First-principles data

According to PET-OMAD-S (machine-learned potential), B₅Al₃PSb₇ (Pmm2) has a volume per atom of 20.7 Å^3/atom.
According to vdW-DF2, chalcopyrite-type CuPN₂ has a volume per atom of 10.3 Å^3/atom.
At the MACE-MPA-0 (machine-learned potential) level, Sn₂ZnCdCs₄ (C2/m) shows a volume per atom of 45.3 Å^3/atom.
According to SevenNet-l3i5 (machine-learned potential), ZnCoBa₂N (P4/mmm) has a volume per atom of 24.9 Å^3/atom.
According to HSE06 hybrid DFT, SrMoWS6 (C2/c) has a volume per atom of 23.6 Å^3/atom.
When ZrO2 (P21/c) is measured, the volume is 11.88 Å³/atom (diffraction). According to r2SCAN meta-GGA, anatase-type ZrO2 (I41/amd) has a volume per atom of 14.4 Å^3/atom.
According to r²SCAN+rVV10, Si4H8N2S2 (C2/c) (-3% biaxial strain in the (100) plane) has a volume per atom of 13.2 Å^3/atom.
At the r2SCAN meta-GGA level, WNb10 (C2/m) shows a volume per atom of 17.8 Å^3/atom.
According to SevenNet-0 (machine-learned potential), NaLi2IrH6 (P-3m1) has a volume per atom of 11.9 Å^3/atom.
According to DFT (PBEsol), Pt₄V (C2/m) has a volume per atom of 14.5 Å^3/atom.
At the SevenNet-l3i5 (machine-learned potential) level, GaCo₃ (Pm-3m) (biaxially strained by +1% in the (001) plane) shows a volume per atom of 11.6 Å^3/atom.
According to DFT-LDA, SnAg₂BeTe₃S (P1) has a volume per atom of 25.9 Å^3/atom.
At the HSE06+D3(BJ) level, Si₂C₃ (Imma) shows a volume per atom of 10.4 Å^3/atom.
At the r2SCAN meta-GGA level, K₄Na₂SbBi (P-6m2) ([1-100] axis strained uniaxially by -3.6%) shows a volume per atom of 37.7 Å^3/atom.
According to SevenNet-l3i5 (machine-learned potential), In5GaN3Sb3 (Pmm2) has a volume per atom of 23.7 Å^3/atom.
In the lab, Ag2CO3 (P21/m) shows a volume of 12.57 Å³/atom (diffraction). According to DFT (PBEsol), monoclinic Ag₂CO₃ has a volume per atom of 12.3 Å^3/atom.
At the PET-OMat-S (machine-learned potential) level, TiFe6Ge4Si2 (P6/mmm) (+3% uniaxial strain along [1-100]) shows a volume per atom of 13.0 Å^3/atom.
At the PET-MAD-S 1.6 (machine-learned potential) level, Ti₃Sr₄O₁₀ (I4/mmm) (at a pressure of 9 GPa) shows a volume per atom of 12.0 Å^3/atom.
According to HSE06 hybrid DFT, Sr3Ta2HfO9 (P-3m1) has a volume per atom of 13.3 Å^3/atom.
At the DFT (PBEsol) level, Ni2AgCu3 (P4/mmm) shows a volume per atom of 11.9 Å^3/atom.
According to DFT (PBEsol), Ba3Ga4Ge2 (C2/m) has a volume per atom of 27.5 Å^3/atom.
According to DFT (PBEsol), Au₇Nb₆ (R-3m) has a volume per atom of 17.5 Å^3/atom.
According to SG4, ZnIr₃La₄ (Pmm2) ([100] axis strained uniaxially by +3%) has a volume per atom of 23.9 Å^3/atom.
According to r²SCAN+rVV10, Pb₂NiCoZr₂ (P-4m2) has a volume per atom of 19.8 Å^3/atom.
According to DFT (PBEsol), ZnAg₂Br₄ (Aem2) has a volume per atom of 28.2 Å^3/atom.
At the SevenNet-0 (machine-learned potential) level, PdWZr₆ (I4/mmm) shows a volume per atom of 21.4 Å^3/atom.
According to DFT (PBEsol), Hg₃MgS₂Se₂ (R3m) has a volume per atom of 26.5 Å^3/atom.
At the PET-OMat-S (machine-learned potential) level, Zn₂HgMgTeSe₃ (Cm) (biaxially strained by +1.5% in the (001) plane) shows a volume per atom of 27.9 Å^3/atom.
According to r2SCAN meta-GGA, Al₂Cr (P6/mmm) has a volume per atom of 13.5 Å^3/atom.
At the SevenNet-0+D3(BJ) (machine-learned potential) level, C2H14F4O5TeZr (P-1) shows a volume per atom of 10.0 Å^3/atom.
At the PET-OMAD-S (machine-learned potential) level, Sn3CGe2 (P-4m2) (-0.75% uniaxial strain along [001]) shows a volume per atom of 23.7 Å^3/atom.
At the DFT (PBEsol) level, Pd₃Co₃Fe (Imm2) (at a pressure of 8 GPa) shows a volume per atom of 12.1 Å^3/atom.